{"formula": "YAl2", "sg": "P6/mmm, No. 191", "case": "(0001) plane strained biaxially by +1%", "xc": "r²SCAN", "remark": "without LO-TO splitting", "highest optical phonon frequency at Γ [1/cm]": 357}
{"formula": "Pb4SnTe5", "sg": "I4/mmm, No. 139", "xc": "GFN1-xTB (tight binding)", "remark": "without LO-TO splitting", "highest optical phonon frequency at Γ [1/cm]": 184}
{"formula": "LiCdCl3", "sg": "Pm-3m, No. 221", "xc": "CHGNet 0.3.0 (machine-learned potential)", "remark": "without LO-TO splitting", "highest optical phonon frequency at Γ [1/cm]": 209}
{"formula": "Sc6AlGaSi4", "sg": "C2/m, No. 12", "xc": "r²SCAN", "remark": "without LO-TO splitting", "highest optical phonon frequency at Γ [1/cm]": 389}
{"formula": "MoIr", "sg": "P4/mmm, No. 123", "xc": "PBEsol", "remark": "without LO-TO splitting", "highest optical phonon frequency at Γ [1/cm]": 169}
{"formula": "Ag2HfP2", "sg": "P-3m1, No. 164", "xc": "r²SCAN", "remark": "without LO-TO splitting", "highest optical phonon frequency at Γ [1/cm]": 300}
{"formula": "SnGeAs2", "sg": "I-42d", "xc": "PBEsol", "remark": "without LO-TO splitting", "highest optical phonon frequency at Γ [1/cm]": 248}
{"formula": "MgTiO3", "sg": "Cmcm, No. 63", "case": "at the lattice parameters of MgSiO3", "xc": "MACE-MPA-0 (machine-learned potential)", "remark": "without LO-TO splitting", "highest optical phonon frequency at Γ [1/cm]": 893, "lab value": "unstrained MgTiO3 (R-3): highest zone-centre phonon = 714 cm⁻¹ (powder, 293 K, Raman spectroscopy)"}
{"formula": "Zr2Ti2GeSi", "sg": "P4mm, No. 99", "case": "(001) plane strained biaxially by +2%", "xc": "HISS", "remark": "without LO-TO splitting", "highest optical phonon frequency at Γ [1/cm]": 351}
{"formula": "Ba5SSe4", "sg": "Immm, No. 71", "case": "uniaxial strain ε = +1.6% along [010]", "xc": "PBEsol", "remark": "without LO-TO splitting", "highest optical phonon frequency at Γ [1/cm]": 194}
{"formula": "AlSb", "case": "(001) plane strained biaxially by -2.4%", "xc": "r²SCAN", "remark": "without LO-TO splitting", "highest optical phonon frequency at Γ [1/cm]": 328, "lab value": "unstrained AlSb (F-43m): highest zone-centre phonon = 319 cm⁻¹ (infrared reststrahlen reflectivity)"}
{"formula": "ScSbV2O8", "sg": "P2, No. 3", "xc": "PET-MAD-S 1.6 (machine-learned potential)", "remark": "without LO-TO splitting", "highest optical phonon frequency at Γ [1/cm]": 924}